Computed values

| Crystal | Symmetry | Case | Functional | Calculated smallest direct gap [eV] | measured |
|---|---|---|---|---|---|
| Al2GaInO6 | Cm, No. 8 | +1.5% (010) biaxial strain | PBE0@PBE | 5.165 | - |
| B3 AgBr | - | - | PBE0 | 2.679 | AgBr (phase not stated): smallest direct gap = 4.44 eV (4.2 K, exciton peak plus binding energy, optical absorption) |
| ordered AlP0.5As0.5 | P-4m2, No. 115 | - | GW (G0W0 from LDA) | 2.090 | - |
| Ga4MgCdO8 | F-43m, No. 216 | +2% (001) biaxial strain | HSE06@PBE | 3.686 | - |
| tetragonal BaTiO3 | P4mm | +1.5% biaxial strain in the (100) plane | GGA-PBE | 2.324 | unstrained BaTiO3 (tetragonal, P4mm): smallest direct gap = 3.13 eV (single crystal, 298 K, from k^2 extrapolation, optical absorption edge) |
| Ga2InN3 | P63mc, No. 186 | - | HSE03 | 1.517 | - |
| ZnGeTi2O6 | R3 | -1% biaxial strain in the (0001) plane | HSE03 | 2.465 | - |
| alpha-cristobalite SiO2 | - | - | MS2 | 5.931 | SiO2 (P42/mnm): optical gap = 8.75 eV (single crystal, 290 K, optical absorption threshold) |